DFT results

compound, space group, system, measured, functional, result
alpha-SrSiO3, C2/c, -, -, "HSE06 with spin-orbit coupling where it matters, over all directions", me* 0.47 m_0
Zn2Sn3O8, "P6_3mc, #186", -, -, r2SCAN, mass per unit volume 6.49 g/cm^3; E_hull (compound itself excluded from the hull) 84 meV per atom; atomization energy per atom 4.44 eV/atom
Sr2RuN2, "I4/mmm, #139", (110) face, -, r²SCAN+rVV10, E_surf 0.70 J/m^2
Sc6Ga3O2, "I4/mmm, #139", (001) face, -, r²SCAN+rVV10, work function φ 3.31 eV
Bi2TeSe2, R3m, -, Bi2TeSe2 (R-3m): volume = 29.43 Å³/atom (diffraction), optB86b-vdW, mean atomic volume 30.8 A^3/atom
AgZn2AlTe4, "I-4, #82", -, -, HSE06, "calculated smallest direct band-gap energy Eg,dir 1.90 eV; calculated E_gap with SO coupling 1.64 eV"
Ag7Cd4InGe4S16, "P1, #1", -, -, r2SCAN, net spin moment 0.00 μ_B/atom
SrP3, "C2/m, #12", neutral strontium vacancy, -, r2SCAN, net magnetic moment of the vacancy supercell relative to the pristine supercell 0.00 μB
BaGa2Se4, Cccm, -, -, HSE06, calculated electronic band gap 2.81 eV
AcIr2In2, "I4/mmm, #139", -, -, r²SCAN+rVV10, contribution of {001} to the surface area of the equilibrium crystal shape (ECS) 1.2 %
Fe11Ti5O24, "P1, #1", neutral oxygen vacancy, -, r2SCAN, net magnetic moment of the vacancy supercell relative to the pristine supercell 2 μB
Ba2Sc2O5, "Pbam, #55", -, -, r²SCAN+rVV10, G 55 GPa; E 141 GPa